Calculated properties

[PET-OMat-S (machine-learned potential)] ReMn₂Cu₃Al₆ (C2/m), +3% uniaxial strain along [001]: elastic strain energy = 3.421 meV per atom, axial stress under uniaxial loading (tensile positive) = 2.758 GPa
[DFT (PBEsol)] NiCuIn (P3m1), at 10 GPa: unit cell dimension a = 4.187 Å, c lattice constant = 10.34 Å, density ρ = 10.03 g/cm3, nearest-neighbor distance averaged over all atoms = 2.512 Å, shortest Cu–neighbor distance in the first coordination shell = 2.532 Å, largest Cu–ligand distance in the first coordination shell = 3.009 Å
[DFT (PBE)] Ba₂PbSnO₆ (Fm3̄m): density ρ = 7.416 g/cm3, nearest-neighbor distance averaged over all atoms = 2.283 Å, unit cell dimension a = 8.545 Å, Pb-site bond length averaged over the 6 nearest neighbours = 2.186 Å
[r²SCAN+D3(BJ)] AgCuCl₂ (P4/mmm): theoretical lowest direct band-gap energy E_dir = 1.536 eV
[PBEsol+D3(BJ)] Sn₄Ge₃Si₅ (Cm), at 8 GPa: theoretical Eg = 0.0 eV
[r²SCAN+D3(BJ)] WSe₃ (tungsten triselenide) (P4/ncc), -1% biaxial strain in the (001) plane: unit cell dimension a = 6.113 Å, c lattice constant = 12.13 Å, density ρ = 6.168 g/cm3, nearest-neighbor distance averaged over all atoms = 2.339 Å, shortest W–neighbor distance in the first coordination shell = 2.238 Å, largest W–ligand distance in the first coordination shell = 2.440 Å
[r2SCAN meta-GGA] Al₃Ga₃N₄As₂ (P3m1) (remark: doubtful: it includes the strain energy of another functional's geometry): E_f = -0.6 eV atom⁻¹
[PET-OMat-S (machine-learned potential)] NbCoAl₂ (I4̄m2): E_f = -0.2 eV atom⁻¹
[DFT (PBE)] β-cristobalite silicon dioxide (I4̄2d), +0.5% biaxial strain in the (001) plane: average volume per atom = 16 Å³/atom; vs measured: unstrained SiO2 (P3221): volume = 12.56 Å³/atom (298 K, diffraction)
[DFT (PBEsol)] Mg₃CdO₄ (C2/m): electron effective mass m* = 0.28 m₀
[AM05] Sn₃SiO₈ (Pmmm), -1% biaxial strain in the (010) plane: harmonic mean of the directional hole effective masses = 1.791 m₀
[DFT (PBE)] w-boron nitride, +2.4% biaxial strain in the (0001) plane, other dimensions held: nearest-neighbor distance averaged over all atoms = 1.583 Å, shortest N–neighbor distance in the first coordination shell = 1.583 Å, largest N–ligand distance in the first coordination shell = 1.599 Å
[DFT (PBEsol)] FeCoPd2 (Fm-3m), on the lattice of FeCoMn2: density of states within about 0.2 eV of the Fermi energy = 1.420 states/eV per atom, average vF = 2.560 10⁵ m/s, spin polarisation near the Fermi level = -55.86 %, C11 = 291.7 GPa, C12 = 458.5 GPa, C44 = 223.6 GPa
[DFT (PBE)] Cs₃RbCl₄ (Cmmm): unit cell dimension a = 8.301 Å, b-axis length = 16.59 Å, c lattice constant = 4.147 Å, density ρ = 3.639 g/cm3, nearest-neighbor distance averaged over all atoms = 3.557 Å, shortest Cl–neighbor distance in the first coordination shell = 3.537 Å
[rVV10] BaPbZr₂O₆ (Pmm2), +1.5% uniaxial strain along [001] (remark: doubtful): harmonic mean of the directional hole effective masses = 1.775 m₀
[SevenNet-0 (machine-learned potential)] GeSiO₄ (Pmma): E_f = -2.2 eV atom⁻¹
[PET-OMAD-S (machine-learned potential)] TaVO5 (P21/m), +2.25% shear strain between [100] and [010]: elastic strain energy = 0.184 meV per atom, shearing stress (τ) = 0.917 GPa
[r2SCAN meta-GGA] β-Si3N4 (P63/m) (remark: doubtful: it includes the strain energy of another functional's geometry): E_f = -1.3 eV atom⁻¹; vs measured: formation enthalpy = -828 kJ/mol (powder, 298.15 K, fluorine combustion calorimetry)
[HSEsol] In₃Al₂As₅ (Imm2): theoretical Eg = 1.2 eV
[DFT (PBE)] CdSiN2 (R3m), at 4 GPa: unit cell dimension a = 3.133 Å, c lattice constant = 17.22 Å, density ρ = 5.735 g/cm3, nearest-neighbor distance averaged over all atoms = 1.834 Å, shortest N–neighbor distance in the first coordination shell = 1.628 Å, largest N–ligand distance in the first coordination shell = 1.919 Å
[PBE+D3(BJ)] 3R-tantalum(IV) sulfide (R3m): C13 = 7.43 GPa, C33 = 61.14 GPa, C44 = 14.45 GPa, Poisson's ratio (Voigt–Reuss–Hill average) = 0.245
[DFT (PBE)] CoPtGeSi (Pm): average volume per atom = 14 Å³/atom
[DFT (PBEsol)] InTe₂ (P3̄m1), +2% biaxial strain in the (001) plane: density of states within about 0.2 eV of the Fermi energy = 0.581 states/eV per atom
[PET-MAD-S 1.6 (machine-learned potential)] SbAl₂P₃ (P3m1): lowest zone-center optical phonon frequency (negative if imaginary) = 46.85 cm-1